Ruddlesden–Popper KLaTiO4, at 7.5 GPa by B3LYP => calculated E_g^dir 4.628 eV [experimental value: KLaTiO4 (P4/nmm) at ambient pressure: band gap = 4.09 eV (powder)]
m-zirconium dioxide, +1.5% biaxial strain in the (001) plane by MACE-MPA-0 (machine-learned potential) => energy relative to the unstrained structure 5.768 meV atom⁻¹, mean in-plane stress σ_∥ (positive = tensile) 4.899 GPa